DFT results

r²SCAN+rVV10 run on cubic PbTiO3 (space group Pm-3m) finished: volume = 12.1 Å³ per atom [observed: PbTiO3 (P4mm): volume 12.62 Å³/atom (298 K, diffraction)]
DFT-PBEsol run on γ-lithium orthovanadate, +1.5% uniaxial strain along [001] finished: volume = 10.8 Å³ per atom [observed: unstrained Li3VO4 (Pmn21): volume 10.65 Å³/atom (diffraction)]
DFT-PBE run on wurtzite aluminium phosphide, +2% uniaxial strain along [1-100] finished: volume = 21.1 Å³ per atom
DFT-r2SCAN run on cubic magnesium germanide finished: volume = 21.4 Å³ per atom
PET-OMAD-S (machine-learned potential) run on BeLa3PS4 (space group P-43m) finished: volume = 24.9 Å³ per atom
MACE-MPA-0+D3(BJ) (machine-learned potential) run on BaPbTi2O6 (space group P4/mmm), +2% biaxial strain in the (110) plane finished: volume = 12.9 Å³ per atom
DFT-PBEsol run on HfVRe (space group Imma) finished: volume = 16.2 Å³ per atom
revPBE run on Cd2SeTe (space group P-6m2) finished: volume = 27.1 Å³ per atom
DFT-PBEsol run on Pb2SbBr (space group P3m1) finished: volume = 38.8 Å³ per atom
PBE+D3(BJ) run on CuSn2ZnO4 (space group P4/nmm) finished: volume = 14.6 Å³ per atom
DFT-PBEsol run on GST124 (GeSb2Te4) (space group R-3m), +1.2% biaxial strain in the (0001) plane finished: volume = 29.1 Å³ per atom
DFT-PBEsol run on SnGeSi12 (space group R3m), -0.75% biaxial strain in the (0001) plane finished: volume = 20.9 Å³ per atom
MACE-MPA-0 (machine-learned potential) run on Ag2InAlSe4 (space group Aem2) finished: volume = 27.4 Å³ per atom
PET-OMat-S (machine-learned potential) run on Nb2TiVS8 (space group Cm) finished: volume = 22.2 Å³ per atom
DFT-PBEsol run on Hf2ZrTiO8 (space group P-42m), -1.2% biaxial strain in the (001) plane finished: volume = 10.4 Å³ per atom
DFT-PBE run on CeCu2Ge2 (space group I4/mmm), +0.75% biaxial strain in the (001) plane finished: volume = 17.8 Å³ per atom
DFT (LDA) run on calomel (mercury(I) chloride) finished: volume = 25.0 Å³ per atom [observed: volume 27.35 Å³/atom (diffraction)]
DFT-PBEsol run on PtAgCuAl (space group Pmmm) finished: volume = 14.2 Å³ per atom
DFT (LDA) run on MgZn4S4Se (space group R3m), +1.5% uniaxial strain along [1-100] finished: volume = 20.0 Å³ per atom
DFT-PBE run on parkerite-type Pd3Bi2Se2 finished: volume = 23.0 Å³ per atom
PBE+D3 run on 2H-gallium(III) arsenide finished: volume = 23.6 Å³ per atom [observed: GaAs (F-43m): volume 22.59 Å³/atom (diffraction)]
DFT-r2SCAN run on 3C-aluminum nitride, +0.75% uniaxial strain along [111] finished: volume = 10.5 Å³ per atom [observed: unstrained AlN (P63mc): volume 10.43 Å³/atom (diffraction)]
PET-OMat-S (machine-learned potential) run on Ba2CrMnO6 (space group P-3m1), +1% biaxial strain in the (0001) plane finished: volume = 14.7 Å³ per atom
PET-MAD-S 1.6 (machine-learned potential) run on Tl3Al (space group P-6m2), at 0.5 GPa finished: volume = 26.9 Å³ per atom
EAM (force field) run on PtAgCu2 (space group R-3m) finished: volume = 13.8 Å³ per atom
PET-MAD-S 1.6+D3(BJ) (machine-learned potential) run on Ga8As7P (space group P3m1), -0.8% biaxial strain in the (0001) plane finished: volume = 21.9 Å³ per atom
DFT-PBE run on Cd2SnMgO4 (space group P4mm), at 10 GPa finished: volume = 13.0 Å³ per atom
DFT-PBE run on Zr10Al3Sb3 (space group P-62m) finished: volume = 21.8 Å³ per atom
optB88-vdW run on copper monoselenide (CuSe) (space group P42/mmc) finished: volume = 21.3 Å³ per atom [observed: CuSe (P63/mmc): volume 19.31 Å³/atom (diffraction)]
PET-OMAD-S (machine-learned potential) run on Sc4InAlN6 (space group Cm) finished: volume = 10.9 Å³ per atom
PET-OMat-S (machine-learned potential) run on Li2IrOsO6 (space group R-3) finished: volume = 10.1 Å³ per atom
rev-vdW-DF2 run on Pb2OF2 (space group C2/m) finished: volume = 20.4 Å³ per atom [observed: Pb2OF2 (P42/nmc): volume 19.02 Å³/atom (diffraction)]